First-principles data

compound & symmetry & case & measured & theory & incompressibility [GPa] \\
\hline
tetragonal SiS$_2$ & I$\bar{4}$2d & (001) biaxial strain, ε = -4.5% & - & DFT-PBEsol & 31 \\
ordered Mg$_{0.5}$Cd$_{0.5}$Se & R$\bar{3}$m & - & - & DFT-PBEsol & 68 \\
rock-salt ZnO & Fm$\bar{3}$m & 12 GPa & ZnO (Fm-3m): bulk modulus 202.5 GPa (powder, 300 K, high-pressure X-ray diffraction) & DFT-PBEsol & 244 \\
Mg2HgSSe2 & I-4m2 & - & - & PET-OMat-S (machine-learned potential) & 47 \\